Calculated properties

[HSE06] Cu5IrCa6As6 in P-62m: calculated energy gap = 0.0 eV
[r2SCAN+rVV10] BiAu3Pd4(001) surface in I4/mmm: specific surface energy = 1.3 J m⁻²
[HSE06] Ni3(PO4)2 in Cmce (remark: the magnetic order is undecided): largest atomic magnetic moment = 1.74 μ_B, Js = 0.19 T, FM stabilisation energy against the most favourable competing order = -2 meV per magnetic atom
[r2SCAN] Co4Si in P-1: volume per atom = 11 Å^3/atom
[r2SCAN+rVV10] Li2Ga5Se8 in P-4: net magnetization = 0.0 μB/atom
[r2SCAN+U] WCr2O6 in Pbcn: K0 = 224 GPa
[G0W0@r2SCAN] Sn2K2O3 in I213: offset of the lowest direct bandgap above the fundamental bandgap in one-shot GW before excitonic corrections = 0.05 eV
[r2SCAN+U] V9TiO25(001) surface in P-1, on: anion: E_ads(H) on an anion = -2.99 eV
[r2SCAN+rVV10] In5Pd3Cs3 in P-6m2: ρ = 4.65 g/cm³, cohesive energy per atom = 2.98 eV atom⁻¹, total density of states (TDOS) at EF = 0.491 per eV per atom
[r2SCAN+rVV10] Cs6OTe in R-3m: non-dispersion part of the exfoliation energy = 10.9 meV/Å^2
[r2SCAN] Ti10Pb4Sr11O35 in I4: net magnetization = 0.0 μB/atom
[r2SCAN+rVV10] Zn7Hg7CuGdSe8S8 in Cm (remark: the magnetic order is undecided): net magnetization = 0.2 μB/atom
[rev-vdW-DF2] CaTl2O2 in R-3m: E_form = -1.7 eV atom⁻¹
[r2SCAN] BeAlF5 in P4/n, (001) surface: ionisation energy = 8.7 eV
[r2SCAN] K2NiF4-type distrontium ruthenate: shear modulus μ = 78 GPa, Young's modulus = 199 GPa [lab value: shear modulus = 66.79 GPa (single crystal, 295 K)]
[r2SCAN+U] AlNi15TlSi7O32 in Cm: net magnetization = 0.0 μB/atom
[r2SCAN+U+rVV10] Na3Co7O14 in Cm: largest atomic magnetic moment = 1.04 μ_B, Js = 0.00 T, FM stabilisation energy against the most favourable competing order = -17 meV per magnetic atom
[r2SCAN] Sn2Cu2Ir3Hf3Sc2Sb3 in Imm2: high-frequency dielectric constant ε∞ (r2SCAN) = 16.96
[r2SCAN] MnNi3Al4 in P4/mmm, (111) surface: WF = 4.5 eV
[G0W0 with spin-orbit coupling] tin(IV) sulfide (SnS2) in R-3m: calculated energy gap = 2.2 eV [lab value: SnS2 (hexagonal, P-3m1): band gap = 2.3 eV]
[r2SCAN+rVV10] cubic indium(III) phosphide in F-43m: K0 = 71 GPa [lab value: bulk modulus = 71.1 GPa (zincblende, single crystal, 300 K, from measured elastic constants, ultrasonic wave velocities)]
[r2SCAN] Cu6CsP2 in I4/mmm: E_form = -0.2 eV atom⁻¹
[r2SCAN] Th3Y4CsAs6Te2 in R-3m: ρ = 6.81 g/cm³, formation energy ΔEcp relative to the most competing phases = 28 meV per atom, cohesive energy per atom = 5.22 eV atom⁻¹, total density of states (TDOS) at EF = 0.33 per eV per atom
[r2SCAN] Sn2BeMgP4 in I-4: ρ = 3.67 g/cm³, formation energy ΔEcp relative to the most competing phases = 30 meV per atom, cohesive energy per atom = 3.52 eV atom⁻¹
[r2SCAN] AuHf2C in Cmcm: volume per atom = 16 Å^3/atom
[PBEsol] CsSrRu4As4 in P4/mmm: K0 = 61 GPa
[r2SCAN] Co3NiSi8 in P4/mmm: E_form = -0.2 eV atom⁻¹
[r2SCAN+rVV10, averaged at 300 K] Li2TeO4 in Pbcn: average effective mass of holes = 2.79 m_e
[scattering in proportion to the density of states in r2SCAN with spin-orbit coupling] Al4HfC4 in P63mc, temperature: 300: Seebeck coefficient α (no doping, 300 K, 1/τ ∝ DOS) = -357 μV/K
[r2SCAN] WNb7Al7MnO32(001) surface in Pm (remark: may be polar): specific surface energy = 0.9 J m⁻²
[r2SCAN] Hf21C15Bi12O in P31m, spin polarization neglected: ρ = 11.91 g/cm³, cohesive energy per atom = 6.55 eV atom⁻¹, total density of states (TDOS) at EF = 0.244 per eV per atom
[RPA, on RPBE's structures] In2Pd6B(111) surface in Fm-3m, sites: 1: carbon adsorption energy in the random phase approximation = 3.77 eV, adsorption energy of CH3 in the random phase approximation = 0.48 eV, atomic carbon adsorption energy minus CH3 adsorption energy within the random-phase approximation (RPA) = 3.29 eV